crystal & space group & case & method & remark & result & expt. \\
\hline
Al2AsSb & R3m & - & PBE0 & - & calculated smallest direct gap 1.735 eV & - \\
Zn3HgSe4 & #8 & - & DFT (PBEsol) & - & density 6.196 g/cm³; mean distance to the nearest neighbour 2.465 Å; lattice constant a 15.10 Å; lattice constant b 4.052 Å; lattice constant c 7.045 Å; β of the conventional cell 117.6 ° & - \\
PtMoSe2Te2 & - & ultrathin sheet, constrained to the ZrPtSe2Te2 lattice & HSE06 hybrid DFT & - & calculated band gap 0.00 eV & - \\
Zr2SrBaO6 & #25 & -3% [001] uniaxial strain & DFT (PBEsol) & - & volume 14.1 Å³ per atom & - \\
NbP & #194 & relaxed from the NiAs structure type & DFT (PBE) & - & bulk modulus 185 GPa & NbP (I41md): bulk modulus = 207 GPa (synchrotron XRD in a diamond anvil cell) \\
PNbSb2O10 & Pm & - & DFT (PBEsol) & - & mean distance from the P site to its 6 nearest neighbours 1.920 Å & - \\
Ge5SiN8 & #82 & - & PET-OMAD-S+D3(BJ) (machine-learned potential) & - & elastic constant C44 152.9 GPa & - \\
PbCdAu3 & #156 & -1.5% [11-20] uniaxial strain & DFT (PBE) & - & density of states within about 0.2 eV of the Fermi level 0.288 states/eV per atom & - \\
Zn5S3Te2 & R3m & -2% uniaxial strain along [11-20] & Stillinger-Weber (force field) & - & volume 23.2 Å³ per atom & - \\
ZrHfSi2O8 & #119 & +2.4% [100] uniaxial strain & DFT (PBE) & - & lattice constant c 5.978 Å; density 5.576 g/cm³; mean distance to the nearest neighbour 1.726 Å; shortest distance from Zr to its first shell of neighbours 2.146 Å; longest distance from Zr to its first shell of neighbours 2.284 Å; mean transverse strain -0.380 % & - \\
Li2TaNbO6 & P4/m & - & DFT (PBE) & - & calculated band gap 2.04 eV & - \\
SnTiSi2O8 & #115 & - & rigid-ion Morse (force field) & - & bulk modulus 103 GPa & - \\
SeI & Aea2 & - & rev-vdW-DF2 & - & volume 33.0 Å³ per atom & - \\
GaPtRuMn & #216 & - & PET-OMat-S (machine-learned potential) & - & volume 14.2 Å³ per atom & - \\
2H-Au & - & - & optB88-vdW & without LO-TO splitting & highest zone-center phonon 136 cm⁻¹ & - \\
RuOS & Pmn21 & +0.8% biaxial strain in the (001) plane & SevenNet-l3i5 (machine-learned potential) & - & energy relative to the unstrained cell 0.815 meV/atom; mean in-plane stress, positive in tension 1.238 GPa & - \\
CaZrCd4Sb4 & P2/m & -0.5% biaxial strain in the (001) plane & PET-OMAD-S (machine-learned potential) & doubtful: it relaxed to a cell whose proportions differ from the given one's by over 8% & energy relative to the unstrained cell 0.143 meV/atom; mean in-plane stress, positive in tension -0.183 GPa & - \\
Sn4InPdAu2 & #31 & at p = 0.5 GPa & r2SCAN meta-GGA & - & volume 23.6 Å³ per atom & - \\
SnTeO4 & #65 & at p = 10 GPa & DFT (PBEsol) & - & lattice constant a 6.808 Å; lattice constant b 6.822 Å; lattice constant c 3.271 Å; density 6.783 g/cm³; mean distance to the nearest neighbour 2.059 Å; shortest distance from Te to its first shell of neighbours 2.128 Å & - \\
ReSnS4 & - & ultrathin sheet & DFT (PBE) & doubtful & density of states within about 0.2 eV of the Fermi level 0.165 states/eV per atom & - \\
CuPt-ordered GaInSb2 & - & (0001)-plane biaxial strain: +1.2% & DFT (PBE) & - & volume 33.8 Å³ per atom & - \\
Sn2STe & P4/mmm & - & PBEsol+U & - & calculated band gap 0.00 eV & - \\
RbN2 & #139 & (100)-plane biaxial strain: -0.75% & PET-OMat-S (machine-learned potential) & - & volume 22.9 Å³ per atom & - \\
TaW3Se6Te2 & #187 & - & rev-vdW-DF2 & - & volume 22.0 Å³ per atom & - \\